First-principles data

Measurements on unstrained BN (hexagonal, AA' stacking, P63/mmc) find a highest zone-centre phonon of 1367 cm⁻¹ (infrared spectroscopy). With rev-vdW-DF2, we obtain for h-BN [P6₃/mmc] (-1% biaxial strain in the (0001) plane) (remark: without LO-TO splitting) a highest phonon wavenumber at q = 0 (without LO–TO splitting) of 1402 cm^-1. With PET-MAD-S 1.6+D3(BJ) (machine-learned potential), we obtain for SnSSe [P3̄m1] (+1% biaxial strain in the (0001) plane) (remark: without LO-TO splitting) a highest phonon wavenumber at q = 0 (without LO–TO splitting) of 332 cm^-1. Calculations on Rb₅AuSe₃ [P6̄2m] with GGA-PBE (remark: without LO-TO splitting) yield a highest phonon wavenumber at q = 0 (without LO–TO splitting) of 146 cm^-1. With PET-MAD-S 1.6 (machine-learned potential), we obtain for InGa₃Al₂N₆ [P3m1] (remark: without LO-TO splitting) a highest phonon wavenumber at q = 0 (without LO–TO splitting) of 791 cm^-1. Calculations on Ba2TiSnO6 [Fm-3m] with GGA-PBE (remark: without LO-TO splitting) yield a highest phonon wavenumber at q = 0 (without LO–TO splitting) of 715 cm^-1. With r²SCAN, we obtain for cubic Cs₃AlF₆ (+0.5% uniaxial strain along [110]) (remark: without LO-TO splitting) a highest phonon wavenumber at q = 0 (without LO–TO splitting) of 566 cm^-1. Calculations on NbWAl₆ [P4/mmm] with r²SCAN (remark: without LO-TO splitting) yield a highest phonon wavenumber at q = 0 (without LO–TO splitting) of 379 cm^-1. As measured, unstrained TiO2 (rutile, P42/mnm) has a highest zone-centre phonon of 826 cm⁻¹ (Raman-active B2g mode). Calculations on rutile (TiO₂) (+1.5% biaxial strain in the (001) plane, other dimensions held) with GGA-PBEsol (remark: without LO-TO splitting) yield a highest phonon wavenumber at q = 0 (without LO–TO splitting) of 761 cm^-1. Calculations on KLaTi₂O₆ [Amm2] with r²SCAN (remark: without LO-TO splitting) yield a highest phonon wavenumber at q = 0 (without LO–TO splitting) of 744 cm^-1. Calculations on Fe₂PtPdNi₄ [Amm2] with EAM (force field) (remark: without LO-TO splitting) yield a highest phonon wavenumber at q = 0 (without LO–TO splitting) of 281 cm^-1. Calculations on CoPtSi₄ [R3̄m] with PET-OMat-S (machine-learned potential) (remark: without LO-TO splitting) yield a highest phonon wavenumber at q = 0 (without LO–TO splitting) of 388 cm^-1. Calculations on Sn₃Sb₄ [P6₃/m] with PET-MAD-S 1.6 (machine-learned potential) (remark: without LO-TO splitting) yield a highest phonon wavenumber at q = 0 (without LO–TO splitting) of 179 cm^-1. Calculations on Nb₂AsP [Cc] with MACE-MPA-0 (machine-learned potential) (remark: without LO-TO splitting) yield a highest phonon wavenumber at q = 0 (without LO–TO splitting) of 293 cm^-1. Calculations on Pb₂SnTiO₆ [Pmm2] with MACE-MPA-0 (machine-learned potential) (remark: without LO-TO splitting) yield a highest phonon wavenumber at q = 0 (without LO–TO splitting) of 680 cm^-1. Calculations on Ru [P63/mmc] with MACE-MPA-0 (machine-learned potential) (remark: without LO-TO splitting) yield a highest phonon wavenumber at q = 0 (without LO–TO splitting) of 207 cm^-1. Experimentally, Ge (diamond type, Fd-3m) has a highest zone-centre phonon of 301 cm⁻¹ (Raman scattering). With SevenNet-0 (machine-learned potential), we obtain for 4H-Ge [P63/mmc] (remark: without LO-TO splitting) a highest phonon wavenumber at q = 0 (without LO–TO splitting) of 202 cm^-1. With rev-vdW-DF2, we obtain for Al₂Pb [I4/mmm] (remark: doubtful: it relaxed to a cell whose proportions differ from the given one's by over 8%; without LO-TO splitting) a highest phonon wavenumber at q = 0 (without LO–TO splitting) of 201 cm^-1. Calculations on Ge3Si5 [Pmm2] (+3% biaxial strain in the (001) plane, other dimensions held) with Tersoff (force field) (remark: without LO-TO splitting) yield a highest phonon wavenumber at q = 0 (without LO–TO splitting) of 480 cm^-1. Experiment gives SiC (F-43m) a highest zone-centre phonon of 797.5 cm⁻¹ (3C (zinc blende), 292 K, FTIR reflectance). With GGA-PBE, we obtain for 3C-SiC [F4̄3m] (remark: without LO-TO splitting) a highest phonon wavenumber at q = 0 (without LO–TO splitting) of 777 cm^-1. Experimentally, unstrained Si3N4 (P63/m) has a highest zone-centre phonon of 1047 cm⁻¹ (Raman). With GGA-PBE, we obtain for Si3N4 [I-43d] (on the lattice of Ge3N4) (remark: without LO-TO splitting) a highest phonon wavenumber at q = 0 (without LO–TO splitting) of 715 cm^-1. With MACE-MPA-0 (machine-learned potential), we obtain for LiCo2AlO4 [C2/m] (remark: without LO-TO splitting) a highest phonon wavenumber at q = 0 (without LO–TO splitting) of 567 cm^-1. With PET-OMat-S (machine-learned potential), we obtain for Zr₃TiSnAl₃ [Pm] (remark: without LO-TO splitting) a highest phonon wavenumber at q = 0 (without LO–TO splitting) of 310 cm^-1. Calculations on Li2CuClBr2 [P3m1] with PET-OMAD-S (machine-learned potential) (remark: without LO-TO splitting) yield a highest phonon wavenumber at q = 0 (without LO–TO splitting) of 367 cm^-1. Calculations on Mo₂SSe₂Te [P3m1] (+0.8% biaxial strain in the (0001) plane) with MACE-MPA-0+D3(BJ) (machine-learned potential) (remark: without LO-TO splitting) yield a highest phonon wavenumber at q = 0 (without LO–TO splitting) of 406 cm^-1. Calculations on CdI2-type SnSe₂ (+0.5% uniaxial strain along [1-100]) with DFT-LDA (remark: without LO-TO splitting) yield a highest phonon wavenumber at q = 0 (without LO–TO splitting) of 244 cm^-1. With GGA-PBE, we obtain for CdHgSSe [P3m1] (+1.5% uniaxial strain along [11-20]) (remark: without LO-TO splitting) a highest phonon wavenumber at q = 0 (without LO–TO splitting) of 231 cm^-1. With GGA-PBE, we obtain for Ge₂ZrTiO₆ [Amm2] (remark: without LO-TO splitting) a highest phonon wavenumber at q = 0 (without LO–TO splitting) of 712 cm^-1. Calculations on CdMgGe₂O₆ [R3] with MACE-MPA-0 (machine-learned potential) (remark: without LO-TO splitting) yield a highest phonon wavenumber at q = 0 (without LO–TO splitting) of 661 cm^-1. When CuGaS2 (chalcopyrite, I-42d) is measured, the highest zone-centre phonon is 372 cm⁻¹ (Raman spectroscopy). With GGA-PBEsol, we obtain for CuGaS₂ [P4/mmm] (remark: without LO-TO splitting) a highest phonon wavenumber at q = 0 (without LO–TO splitting) of 319 cm^-1. Calculations on Ca₄PBiO [I4mm] (+1% biaxial strain in the (100) plane, other dimensions held) with GGA-PBE (remark: without LO-TO splitting) yield a highest phonon wavenumber at q = 0 (without LO–TO splitting) of 349 cm^-1. When unstrained AlSb (F-43m) is measured, the highest zone-centre phonon is 319 cm⁻¹ (infrared reststrahlen reflectivity). Calculations on wurtzite AlSb [P6₃mc] (+1% biaxial strain in the (11-20) plane, other dimensions held) with GGA-PBEsol (remark: without LO-TO splitting) yield a highest phonon wavenumber at q = 0 (without LO–TO splitting) of 311 cm^-1. Calculations on MgCdHgTe₃ [P3m1] with r2SCAN+rVV10 (remark: without LO-TO splitting) yield a highest phonon wavenumber at q = 0 (without LO–TO splitting) of 258 cm^-1.